| Formula | Space group | System | Functional | Remark | Volume [Å³/atom] | experiment |
|---|---|---|---|---|---|---|
| AuInSSe | I2_12_12_1 | - | PBE0 | doubtful: this method may have relaxed the cell to another structure than the given one | 25.9 | - |
| InGa2Al3As4BiSb | Cm | - | MACE-MPA-0 (machine-learned potential) | - | 27.1 | - |
| Al3GaN2AsP | Cm | - | r2SCAN | - | 15.4 | - |
| Cu5S4Te | R3m | - | HSE06 | - | 18.7 | - |
| Sn2Pb3Si3 | R3m | - | HSE06 | - | 29.2 | - |
| SiSn | P-6m2 | at 2 GPa | GFN1-xTB (tight binding) | - | 26.5 | - |
| Rb2AgAuTe2 | P-6m2 | - | PBEsol | - | 33.1 | - |
| Al2Se2Te | I4_1md | -4.5% uniaxial strain along [100] | rSCAN | - | 28.0 | - |
| Ni6BSn2 | Fm-3m | - | PET-OMat-S (machine-learned potential) | - | 12.2 | - |
| In5As4Sb | Imm2 | - | PBEsol | - | 29.4 | - |
| BaO2 (barium peroxide) | Immm | - | PET-OMat-S (machine-learned potential) | - | 19.0 | BaO2 (I4/mmm): volume = 16.52 Å³/atom (diffraction) |
| Mg4SSeTe2 | P3m1 | - | PET-OMAD-S (machine-learned potential) | - | 28.6 | - |